{"compound": "(11-20)-oriented CoZnAsBr surface", "space_group": "R3m", "system": "3.5 Å slab", "method": "PBEsol", "work function [eV]": 4.62}
{"compound": "strontium hydride bromide", "space_group": "P4/nmm", "system": "neutral bromine self-interstitial, 24-atom simulation cell", "method": "r2SCAN", "remark": "doubtful: a label or description may not fit the structure that was computed", "largest shift of a host atom [Å]": 3.016}
{"compound": "Nb4AsP3", "space_group": "Cc", "system": "substitutional sulfur impurity at the phosphorus site (site 2 of 3), 1 out of 12", "method": "PW91", "remark": "doubtful: it includes the strain energy of another functional's geometry", "substitution energy [eV]": -0.42}
{"compound": "Gd2LuScO6", "space_group": "P2_1/c", "method": "SevenNet-l3i5 (machine-learned potential)", "volume [Å³ per atom]": 13.3}
{"compound": "(110)-oriented TiVN2 surface", "space_group": "P4/mmm", "system": "6.2 Å slab", "method": "PET-OMat-S (machine-learned potential)", "surface energy [J/m²]": 0.89}
{"compound": "titanium monosilicide", "space_group": "Cmmm", "system": "neutral interstitial hydrogen, 32-atom supercell, Si-rich conditions", "method": "MACE-MPA-0 (machine-learned potential)", "formation energy [eV]": 0.37}
{"compound": "GaAl2N3", "space_group": "Cmc2_1", "system": "neutral aluminum antisite on the gallium site, 24-atom simulation cell", "method": "r2SCAN", "calculated widest gap near the Fermi level [eV]": 3.958, "calculated gap between filled and empty levels [eV]": 3.958, "experiment": "GaAl2N3 (alloy, P63mc): band gap 4.87 eV (film, optical transmittance and reflectance)"}
{"compound": "caesium iodide", "system": "(110) thin film, around 11 angstroms thick, outermost cesium swapped out for rubidium", "method": "HSEsol", "electron affinity [eV]": 1.78}